Calculated properties

Formula  Space group  Case  Method  Remark  Result  observed
CaAl2Si2  P-3m1  -  PBE  -  N(E) within ~0.2 eV of E_F 0.131 states/eV per atom  -
ordered Sn0.5Ge0.5  #186  -  MACE-MPA-0 (machine-learned potential)  -  relative total energy (Imm2 phase taken as zero) -43.59 meV atom⁻¹  -
Rh1 Si1  #14  uniaxially strained by -1.2% along [001]  PBE  -  longest center-to-vertex distance in the Si coordination polyhedron 2.817 Å; average strain perpendicular to the loading direction 0.240 %  -
ordered NbW0.5Mo0.5O4  #12  (100) in-plane biaxial strain of +1.6%  RPBE  -  N(E) within ~0.4 eV of E_F 0.451 states/eV per atom; degree of spin polarisation around E_F -6.28 %; largest on-site spin moment 1.040 μB  -
Co1 Ni1 O4 Zn2  #12  -  PBE+U  -  largest on-site spin moment 2.700 μB  -
Au4NF  I-4m2  -  r²SCAN  doubtful  ΔE_f 0.39 eV/atom  -
O5 Ta2  #65  (001) in-plane biaxial strain of -3%  PBE  -  strain energy 50.28 meV atom⁻¹; mean in-plane stress (negative in compression) -20.09 GPa  -
CoNb2O6  P42/mnm  -  PBEsol  -  volume per atom 11.2 A^3/atom  CoNb2O6 (Pbcn): volume 11.32 Å³/atom (diffraction)